Computed values

## hexagonal cadmium selenide, (11-20) slab, terminated by CdSe over CdSe, from the bulk band edges
HSE results
valence band maximum below the vacuum level: 6.23 eV
experimental value: CdSe (P63mc): ionisation energy = 6.62 eV (photoemission)

## La2O3 (P-3m1), Mo migration by the interstitial mechanism, hexagonal, charge +6
HSE results
migration energy barrier E$_m$ parallel to the (0 0 1) plane: 1.62 eV

## BaAg2O2 (I41/amd), interstitial Ba
r2SCAN with HSE06 band edges results
remark: further charges may be stable
zero-phonon line for hole capture in charge state +1: 2.48 eV
structural relaxation energy after a defect of charge +1 captures a hole: 0.22 eV
PL peak position for radiative hole capture by the +1 charge state: 2.26 eV
PL FWHM (300 K, hole capture, initial charge +1): 0.25 eV

## Mg8B5N10I (Imma), B vacancy, site 8h at 0 0.11 0.1
HSE results
(1-/0) level relative to the valence band maximum: 3.18 eV
(1-/0) level's depth below the conduction band minimum: 0.75 eV

## Sr4Fe3RuO12 (P4/mmm), (100) surface, ending in half a plane of O over Sr2Fe2O2
r²SCAN results
WF: 5.24 eV

## theta-Al2O3 (C2/m), F on O's site next to Mg on Al's site
PBE0 results
pairing energy for F$_{\mathrm{O}}^{1+}$ + Mg$_{\mathrm{Al}}^{0}$ -> (F$_{\mathrm{O}}$–Mg$_{\mathrm{Al}}$)$^{1+}$ (energy cost of separating the pair): 0.54 eV
pairing energy for F$_{\mathrm{O}}^{1+}$ + Mg$_{\mathrm{Al}}^{1-}$ -> (F$_{\mathrm{O}}$–Mg$_{\mathrm{Al}}$)$^{0}$ (energy cost of separating the pair): 0.96 eV
pairing energy for F$_{\mathrm{O}}^{1-}$ + Mg$_{\mathrm{Al}}^{1-}$ -> (F$_{\mathrm{O}}$–Mg$_{\mathrm{Al}}$)$^{2-}$ (energy cost of separating the pair): 0.28 eV

## Ba$_3$Ga$_4$Si$_2$ (No. 12), (1 0 0) slab, terminated by Ba over Ga and Si
r²SCAN results
WF: 2.09 eV

## CdMgSe$_4$Zn$_2$ (No. 121), Mg antisite on the Zn site, in the growth that favours it most
r2SCAN+rVV10 with HSE06 band edges results
ΔH$_f$ (E$_F$ = E$_{VBM}$ + E$_g$/2): 0.00 eV